DFT results

* Ga4 Na1 (100) surface in I4/mmm, 6.3 Å thick: GGA-PBEsol (remark: doubtful) density of states within about 0.2 eV of the Fermi level 0.469 states/eV per atom
* S1 Te1 W1 in C2/m, 2D form, thickness 1 layer: vdW-DF2 electron affinity 4.03 eV
* B2 La1 Rh3 in P6/mmm, neutral Va(La), relative to the pure elements, supercell of 36 atoms: MACE-MPA-0 (machine-learned potential) formation energy 1.45 eV
* NaCl-type thorium mononitride: LDA formation energy -1.91 eV per atom; vs experimental value: formation enthalpy = -93.5 kcal/mol (single crystal, 298 K)
* LiSiNO in Pca21, (100) surface, 10.5 Å film: HSE06@PBE computed band gap 5.02 eV
* wolframite-type scandium tantalate: GGA-PBE (remark: doubtful: it includes the strain energy of another functional's geometry) formation energy -3.26 eV per atom
* cubic perovskite potassium trifluorozincate: GGA-PBE static dielectric constant 10.1; vs experimental value: static permittivity = 8.6 (single crystal, infrared reflectivity at room temperature)
* wulfenite (PbMoO4) in I41/a: revTPSS computed widest gap near the Fermi level 2.767 eV, computed gap between filled and empty levels 2.767 eV
* HfZrO4 in P21/c, (010) surface, 7.3 Å film: HSE06@PBE computed smallest direct gap 5.686 eV
* zirconium carbosulfide MAX phase: WC density of states within about 0.4 eV of the Fermi level 0.240 states/eV per atom
* Pt in Fm-3m, (110) surface, 4.2 Å film: LDA work function 5.73 eV; vs experimental value: work function = 5.5 eV (single crystal, (110) face)
* γ-TiAl in P4/mmm, (110) surface, 17.9 Å film: LDA density of states within about 0.2 eV of the Fermi level 0.984 states/eV per atom